Simulation summary

Formula	Space group	System	Theory	Remark	Result	expt.
ordered Zr₀.₅Hf₀.₅Mo₂N₃	P-3m1	uniaxial ε_[0001] = -3%, ε_⊥ = 0	DFT-PBEsol	-	N(E) within ~0.4 eV of E_F 0.338 states/eV per atom; ΔE vs. the undeformed cell 23.80 meV atom⁻¹; uniaxial tensile stress (negative in compression) -24.65 GPa	-
CdSnO₂	Cm	-	PBE0@PBE	-	calculated E_g^dir 2.754 eV	-
ordered Ba₀.₅Sr₀.₅TiO₃	Fm-3m	-	DFT-PBEsol	-	calculated E_g^dir 1.685 eV	Ba0.5Sr0.5TiO3 (alloy, Pm-3m): smallest direct gap = 3.96 eV (film, optical transmittance)
ordered Hf₀.₂₅Zr₀.₅Ti₀.₂₅O₂	C222	(001) plane strained biaxially by +1%	LAK	doubtful	hole effective mass (harmonic mean over directions) 3.064 m0	-
YCI	-	two-dimensional structure, uniaxial ΔL/L_0 = +4.5% along the in-plane direction orthogonal to a shortest lattice vector	DFT-PBEsol	-	N(E) within ~0.2 eV of E_F 0.306 states/eV per atom	-
Co₈Mo₃Ti	P-4m2	(001) plane strained biaxially by +1%	DFT-PBEsol	-	N(E) within ~0.4 eV of E_F 1.601 states/eV per atom; spin polarization near E_F -12.04 %; largest atomic spin magnetic moment 0.548 μB; ΔE vs. the undeformed cell 2.749 meV atom⁻¹; ⟨σ_∥⟩ (tension positive) 4.111 GPa	-
rutile germanium dioxide	P4₂/mnm	-	HSE06@PBE	-	calculated energy band gap 3.42 eV	band gap = 4.6 eV (rutile, single crystal, spectroscopic ellipsometry)
Fe2Co2BC	Pm	+3% uniaxial strain along [100]	DFT-PBE	-	N(E) within ~0.2 eV of E_F 0.834 states/eV per atom; spin polarization near E_F -54.69 %; largest atomic spin magnetic moment 1.744 μB	-
Sn₂CGe	Pm	-	DFT-PBEsol	-	mean first-shell distance at the Sn site 2.796 Å	-
Sn₃S₅Se	P3m1	-	PBE+D3(BJ)	-	volume 23.0 Å³/atom	-
α-quartz SiO2	P3221	-	DFT-PBE	doubtful: it includes the strain energy of another functional's geometry	total-energy difference E − E_I4/mmm -46.30 meV atom⁻¹	-
AgYCs₂Cl₆	Fm-3m	(001) plane strained biaxially by -1%	PET-OMAD-S (machine-learned potential)	-	volume 29.2 Å³/atom	-
MgHfN2	I-42d	-	HSE06@PBE	-	calculated E_g^dir 3.832 eV	-
Zr2TaNb2N5	Imm2	+2% uniaxial strain along [100]	DFT-r2SCAN	-	unit-cell edge length a 3.225 Å; unit-cell edge length b 4.451 Å; c-axis lattice parameter 15.77 Å; theoretical density 9.085 g/cm3; mean nearest-neighbour (NN) spacing 2.219 Å; shortest N–X distance (X in the first shell) 2.187 Å	-
rutile ZnF2	P42/mnm	-	DFT-PBEsol	-	c33 198.1 GPa; c44 34.67 GPa; Poisson's ratio (Voigt–Reuss–Hill average) 0.354; polycrystalline P-wave velocity 5.664 km s⁻¹; v_t (polycrystal) 2.695 km s⁻¹; Θ_D (elastic) 398.6 K	C33 = 192.2 GPa, C44 = 39.5 GPa, Poisson's ratio = 0.334 (rutile, 296 K, Hill average from single-crystal elastic constants, ultrasonic pulse), longitudinal speed of sound = 5.737 km/s (rutile, 298 K, Hill average of single-crystal constants, ultrasonic pulse), transverse speed of sound = 2.82 km/s (rutile, 296 K, isotropic Hill average from single-crystal elastic constants, ultrasonic pulse), Debye temperature = 416.9 K (rutile, 298 K, from elastic constants, Hill average of single-crystal constants)
WMoS2Se2	P3m1	on the lattice of WCrS2Se2	DFT-PBE	-	calculated E_g^dir 1.600 eV	WMoS2Se2 (alloy, P63/mmc): optical gap = 1.74 eV (nanostructure, UV-Vis absorbance)